First-principles data

Q: What does BEEF-vdW give for Fe1 Ge2 Mg6 [P-62m] (-1.5% biaxial strain in the (11-20) plane)?
A: The net spin moment is 0.18 μB/atom.

In experiments on C6H4S4 (P-1) at ambient pressure, the volume is 14.46 Å³/atom (100 K, diffraction).
Task: estimate the rVV10 result for C₆H₄S₄ [P-1] (at 0.5 GPa).
Answer: V/N 13.7 Å³ per atom

Task: estimate the LDA result for RbCuGeF6 [P312].
Answer: formation energy -2.56 eV per atom

Experiment gives Ge1 S1 U1 (P4/nmm) an ordered moment of 1.26 μB (for U, 4 K, neutron powder diffraction).
Task: estimate the LDA result for Ge1 S1 U1 [I4/mmm].
Answer: near-Fermi-level density of states (DOS, window half-width ≈ 0.2 eV) 1.567 states/eV per atom, DOS spin polarization near EF 52.90 % and highest spin magnetic moment among all atomic sites 1.331 Bohr magnetons

Task: estimate the rVV10 result for C1 Te2 [Cmce] (at 1.5 GPa).
Answer: near-Fermi-level density of states (DOS, window half-width ≈ 0.2 eV) 0.071 states/eV per atom

Q: What does TPSS give for Ag1 S7 Sc5 Se1 [R3m]?
A: The calculated E_gap is 1.53 eV.

Q: What does LDA give for As1 N3 O2 Si4 [P1] (P1 order with 42% unlike pairs) (remark: doubtful: it includes the strain energy of another functional's geometry)?
A: The energy difference ΔE with respect to the P1 arrangement having 54% dissimilar-atom pairs is -25.54 meV per atom.

Q: What does HSE06 give for Lu1 Se4 Ta1 [P2/c] (at 2 GPa)?
A: The maximum distance from Ta to its first-shell neighbors is 2.642 angstrom and the ΔV/V0 is -2.733 %.

Task: estimate the PET-MAD-S 1.6 (machine-learned potential) result for Cu3 P1 Te4 [I-42m].
Answer: frequency of the lowest Γ-point optical mode (negative values denote imaginary frequencies) 55.52 cm^-1

Task: estimate the r²SCAN result for Ir1 O1 Sr6 [P-31m] (-0.8% uniaxial strain along [0001]).
Answer: near-Fermi-level density of states (DOS, window half-width ≈ 0.2 eV) 0.621 states/eV per atom, strain energy Es 0.453 meV per atom and longitudinal stress in uniaxial tension (+) or compression (−) -0.482 GPa

Q: What does PBEsol give for Fe4 Ni1 Pd3 [I4/mmm]?
A: The near-Fermi-level density of states (DOS, window half-width ≈ 0.2 eV) is 0.646 states/eV per atom, the DOS spin polarization near EF is -52.86 % and the highest spin magnetic moment among all atomic sites is 2.817 Bohr magnetons.

Task: estimate the r²SCAN result for TaTiNb5Pd [Immm] (-1.2% uniaxial strain along [100]).
Answer: maximum distance from Pd to its first-shell neighbors 2.822 angstrom and mean lateral strain ε_lat 0.482 %

Task: estimate the PET-OMat-S (machine-learned potential) result for W6PtRh [P4/mmm] (+2% uniaxial strain along [001]).
Answer: strain energy Es 2.127 meV per atom and longitudinal stress in uniaxial tension (+) or compression (−) 2.294 GPa

Task: estimate the MACE-MPA-0 (machine-learned potential) result for Hg1 Mn6 Te7 [I-4m2] (remark: without LO-TO splitting).
Answer: highest Γ-point phonon frequency 174 cm^-1

Q: What does BEEF-vdW give for Sr4Au3Sb [I4/mmm]?
A: The formation energy is -0.86 eV per atom.

Q: What does r2SCAN+rVV10 give for BaRhO6I [P312] (at 15 GPa)?
A: The calculated direct band gap is 2.528 eV.

Q: What does PBEsol give for Co2 Ni1 Pt1 [Pmma] (at 8 GPa)?
A: The V/N is 11.3 Å³ per atom.

Task: estimate the r2SCAN0 result for HfPd2O6 [P-31m].
Answer: calculated direct band gap 3.957 eV

Task: estimate the PBEsol result for Ag2 Ca2 Ni7 Zn1 [Pm].
Answer: calculated E_gap 0.00 eV

Q: What does HSE06 give for Cu1 Ni1 Pd1 Si3 Y3 [P-6] (+2.4% biaxial strain in the (0001) plane, other dimensions held)?
A: The near-Fermi-level density of states (DOS, window half-width ≈ 0.2 eV) is 0.227 states/eV per atom, the strain energy Es is 14.05 meV per atom and the half-trace of the in-plane stress tensor (compression negative) is 5.007 GPa.

Q: What does r2SCAN+D3(BJ) give for cyclohexasulfur (S) (+2.25% biaxial strain in the (0001) plane, other dimensions held)?
A: The calculated direct band gap is 2.280 eV.

Task: estimate the r2SCAN+rVV10 result for InTaNi2 [P4/mmm] (on the lattice of AlTaNi2).
Answer: near-Fermi-level density of states (DOS, window half-width ≈ 0.2 eV) 0.717 states/eV per atom and mean Fermi speed 4.718 10⁵ m/s

Task: estimate the vdW-DF3-opt1 result for I4 Rb1 Tl3 [Cmmm] (remark: doubtful).
Answer: electron effective mass 0.31 m₀

Q: What does HSE06 give for Ge3 Mo5 [I4/mcm] (-2.25% uniaxial strain along [110])?
A: The near-Fermi-level density of states (DOS, window half-width ≈ 0.4 eV) is 0.502 states/eV per atom.